DFT results

Bi2Sb (C2/m), under uniaxial strain of +1% in the [001] direction by MACE-MPA-0 (machine-learned potential) -> cell volume per atom 35.5 Å³ per atom
AlAsGaN (Pmm2) by PBEsol -> cell volume per atom 16.0 Å³ per atom
SnSiGe2 (P-4m2) by MACE-MPA-0 (machine-learned potential) -> cell volume per atom 25.0 Å³ per atom
K2NbO6Ta (Fm-3m), at p = 2.5 GPa by r2SCAN -> cell volume per atom 12.8 Å³ per atom
CsCu2Br3 (Cmcm) by PET-OMAD-S (machine-learned potential) -> cell volume per atom 27.9 Å³ per atom [expt.: volume 29.52 Å³/atom (diffraction)]
FeSi-type ruthenium monosilicide (P2_13), under biaxial strain of +3.6% in the (001) plane by LDA -> cell volume per atom 13.2 Å³ per atom
C2N2Nb3Ti (P3m1) by PBE -> cell volume per atom 11.0 Å³ per atom
AuMn4Ni3O12 (Im-3) by PBE+U -> cell volume per atom 10.1 Å³ per atom
Co10GdLa (Pmmm) by PBE+U -> cell volume per atom 14.2 Å³ per atom
CHfNTi3 (Amm2), under uniaxial strain of -3% in the [100] direction by PET-OMAD-S (machine-learned potential) -> cell volume per atom 13.0 Å³ per atom
CuPbS2 (P4/mmm) by PBE -> cell volume per atom 21.0 Å³ per atom
Li5Co2Mn5O12 (C2) by PBE+U -> cell volume per atom 9.5 Å³ per atom
GeHg2O5Sn (P3m1) by PBE+D3(BJ) -> cell volume per atom 14.8 Å³ per atom
MoS8W3 (P-6m2), under uniaxial strain of -0.5% in the [1-100] direction by CHGNet 0.3.0+D3(BJ) (machine-learned potential) -> cell volume per atom 17.7 Å³ per atom
alpha-beryllium oxide, under biaxial strain of -1% in the (0001) plane by r2SCAN -> cell volume per atom 6.9 Å³ per atom [expt.: unstrained BeO (P63mc): volume 6.90 Å³/atom (diffraction)]
Cr2FO3 (Amm2) by PBE+U -> cell volume per atom 10.6 Å³ per atom